First-principles data

Q: What does GAM give for the ZnAgPS4 (100) surface [I-4, tetragonal] (8.5 Å film)?
A: The computed lowest direct bandgap is 2.676 eV.
When bulk ZnAgPS4 (Pna21) is measured, the optical gap is 2.76 eV (at an unstated temperature).

Task: estimate the PBEsol result for the (11-20) surface of LuAgTe2 [P-3m1] (10.6 Å film).
Answer: computed lowest direct bandgap 0.922 eV

Task: estimate the r²SCAN+SOC result for the (11-20) surface of Zr2N2Te [P63/mmc] (5.5 Å film).
Answer: computed lowest direct bandgap 0.929 eV

Q: What does HSE06 give for Bi2InS4Cl [C2/m] (remark: doubtful: it relaxed to a cell whose proportions differ from the given one's by over 8%)?
A: The computed lowest direct bandgap is 2.726 eV.

Q: What does HSE06 give for the (100) surface of Ba2YTaO6 [I4/m] (8.9 Å film)?
A: The computed lowest direct bandgap is 4.829 eV.
As measured, bulk Ba2YTaO6 (Fm-3m) has a band gap of 4.6 eV (powder, diffuse reflectance).

Q: What does HSE12s+SOC give for the (11-20) surface of PbSnO3 [R-3] (8.2 Å film)?
A: The computed lowest direct bandgap is 3.902 eV.
As measured, bulk PbSnO3 (Fd-3m) has a band gap of 2.8 eV (powder, UV-vis diffuse reflectance).

Task: estimate the HSE06 result for the (010) facet of Sr2PbSnO6 (strontium lead tin oxide) [P21/c, monoclinic] (5.9 Å film).
Answer: computed lowest direct bandgap 2.765 eV

Q: What does HSE06 give for MnAlB (manganese aluminum boride) [C2/m, monoclinic]?
A: The computed lowest direct bandgap is 1.284 eV.